Calculated properties

As measured, SnO2 (P42/mnm) has an electron affinity of 4.3 eV. Calculations on the (100) surface of rutile SnO$_2$ (P4$_2$/mnm, tetragonal) (9.6 Å thick) with HSE06@PBE yield a CBM depth below vacuum of 6.46 eV.

With PET-OMat-S (machine-learned potential), we obtain for the (110) surface of elpasolite ScKCs$_2$Cl$_6$ (15.7 Å thick) a surface energy of 0.16 J/m^2.

Calculations on a neutral In vacancy in a sheet of InGaTe2 (36-atom cell, from the pure elements) with PBE+D4 (remark: doubtful: it includes the strain energy of another functional's geometry) yield an E$_f$ of 2.52 eV.

With LAK, we obtain for the (001) surface of ordered Hf$_{0.5}$Zr$_{0.5}$O$_2$ (P2$_1$, monoclinic) (10.5 Å thick) a CBM depth below vacuum of 1.50 eV.

With PW91, we obtain for Al on a lattice site (AlOs) in Os (P6$_3$/mmc, hexagonal) (1 in every 36 substituted) (remark: doubtful) a density of states within about 0.4 eV of the Fermi energy of 0.615 states/eV per atom.

With PBE, we obtain for the (11-20) surface of SiC (P63/mmc) (7.1 Å film) a density of states within about 0.4 eV of the Fermi energy of 0.200 states/eV per atom.

With PBEsol, we obtain for a sheet of In2Te5 a valence band maximum below the vacuum level of 4.98 eV.

Calculations on ordered Si$_{0.5}$Ge$_{2.5}$N$_4$ (Cc, monoclinic) with PBEsol yield a B$_0$ of 181 GPa.

With SevenNet-0 (machine-learned potential), we obtain for Ga$_9$Ta$_2$Zr (C2/m, monoclinic) a B$_0$ of 107 GPa.

With PBE+D3(BJ), we obtain for a neutral S-on-W antisite (SW) (site 2 of 2) in ordered W$_{0.75}$Mo$_{0.25}$S$_2$ (Imm2, orthorhombic) (24 atoms per supercell, pure elements as reference) an E$_f$ of 5.73 eV.

Calculations on ordered W$_{0.5}$Mo$_{0.5}$O$_3$ (Pm, monoclinic) with HSE06 yield a calculated bandgap energy of 2.61 eV.

Calculations on the (11-20) surface of Sn$_2$GeSeTe$_2$ (P3m1, trigonal) (8.7 Å thick) with SCAN yield a CBM depth below vacuum of 4.05 eV.

As measured, undoped TiSrO3 (Pm-3m) has a band gap of 3.24 eV (powder, diffuse reflectance). Calculations on substitutional Mg on the Sr site (MgSr) in cubic TiSrO$_3$ (Pm-3m, cubic) (1 in every 7 substituted) with PBEsol yield a calculated widest DOS gap near the Fermi level E$_F$ of 1.876 eV and a calculated energy separation between the highest filled and lowest empty states of 1.876 eV.

In experiments on Mg0.5Zn0.5O (alloy, P63mc), the band gap is 4.5 eV (film). Calculations on the (11-20) surface of ordered Mg$_{0.5}$Zn$_{0.5}$O (P3m1, trigonal) (9.9 Å thick) with HSE06@PBE yield a calculated minimum vertical band gap of 3.746 eV.

With PBEsol, we obtain for the (001) surface of TiWO$_4$ (P2$_1$/c, monoclinic) (9.8 Å thick) a surface energy of 0.96 J/m^2.

Calculations on the (11-20) surface of InBP$_2$ (R3m, rhombohedral) (7.4 Å thick) with revPBE (remark: doubtful: it includes the strain energy of another functional's geometry) yield a surface energy of -0.01 J/m^2.

With PBE, we obtain for substitutional Al on the Si site (AlSi) in GeSi$_2$N$_4$ (I-42d, tetragonal) (1 in every 8 substituted) a calculated widest DOS gap near the Fermi level E$_F$ of 3.188 eV and a calculated energy separation between the highest filled and lowest empty states of 0.000 eV.

Calculations on substitutional As on the Se site (AsSe) (site 5 of 5) in Sn$_3$SSe$_5$ (P3m1, trigonal) (1 in every 20 substituted) with PBE+D3(BJ) (remark: doubtful: the moment doesn't fit the electron count, so bands are partly filled on this k-mesh) yield a cell spin magnetic moment of 0.779 μ_B and a maximum spin magnetic moment on a single atom of 0.144 μ_B.

Calculations on the (110) surface of VN (F-43m, cubic) (10.8 Å thick) with LDA yield a surface energy of 1.95 J/m^2.

Calculations on VTaS4 (Cmmm) with r2SCAN yield a density of states within about 0.4 eV of the Fermi energy of 0.442 states/eV per atom, a spin polarisation of the electronic states near the Fermi level of 55.70 % and a maximum spin magnetic moment on a single atom of 1.440 μ_B.

Calculations on the neutral H interstitial (H$_{i}$) in SnZrS$_4$ (Imma, orthorhombic) (24 atoms per supercell, pure elements as reference) with MS2 (remark: doubtful: it includes the strain energy of another functional's geometry) yield an E$_f$ of 0.07 eV.

Calculations on the (10-10) surface of MgGeN$_2$ (R-3m, rhombohedral) (3.4 Å thick) with PBE yield a vacuum work function of 5.30 eV.

Calculations on Pb$_2$GaHg$_2$Pt (R-3m, rhombohedral) with PBE yield a unit-cell edge length a of 4.727 Å, a c-axis lattice parameter of 24.52 Å, a theoretical density of 11.34 g/cm³, a nearest-neighbor distance averaged over all atoms of 2.924 Å and a closest atom–atom distance of 2.916 Å.

Calculations on ordered Mg$_{0.5}$Cd$_{0.5}$Te$_{0.75}$Se$_{0.25}$ (C2, monoclinic) with PBE+D3 yield a ΔH$_f$ of -0.73 eV atom⁻¹.

Calculations on the (100) surface of ordered Sn$_{0.5}$Ge$_{0.5}$O$_2$ (Pmn2$_1$, orthorhombic) (7.7 Å thick) with PBE yield a nearest-neighbor distance averaged over all atoms of 1.915 Å, a slab thickness between the outermost nuclei of 6.744 Å and a closest atom–atom distance of 1.772 Å.

With vdW-DF-cx, we obtain for a neutral Sn-site vacancy (VSn) in ordered MgSn$_{0.5}$Ge$_{0.5}$O$_3$ (R3, rhombohedral) (40 atoms per supercell, pure elements as reference) (remark: doubtful: it includes the strain energy of another functional's geometry) an E$_f$ of 10.35 eV.

Calculations on the (100) surface of Zr$_5$C$_2$N$_3$ (C2/m, monoclinic) (10.9 Å thick) with PET-MAD-S 1.6 (machine-learned potential) yield a surface energy of 2.03 J/m^2.

With r2SCAN+rVV10, we obtain for a neutral Cl-site vacancy (VCl) (3-fold site) in cotunnite (PbCl$_2$) (supercell of 24 atoms, under chlorine-rich conditions) (remark: doubtful: it includes the strain energy of another functional's geometry) an E$_f$ of 3.68 eV.

With PET-OMAD-S (machine-learned potential), we obtain for NbTaCN (P3m1, trigonal) a lowest ω$_{opt}$(Γ) (< 0 if imaginary) of 154.0 cm⁻¹.

Measurements on bulk Sb2Se3 (Pnma) find a band gap of 1.2 eV (300 K). Calculations on a sheet of rhombohedral Sb2Se3 (R-3m) (3 layers) with HSE06 yield a calculated bandgap energy of 0.34 eV.

With PBE, we obtain for a neutral Ta vacancy in TaNbN2 (P-6m2) (36-atom cell) a density of states within about 0.4 eV of the Fermi energy of 0.184 states/eV per atom.

With CHGNet 0.3.0 (machine-learned potential), we obtain for the (010) surface of NiTi (P21/m) (7.9 Å film) a surface energy of 1.28 J/m^2.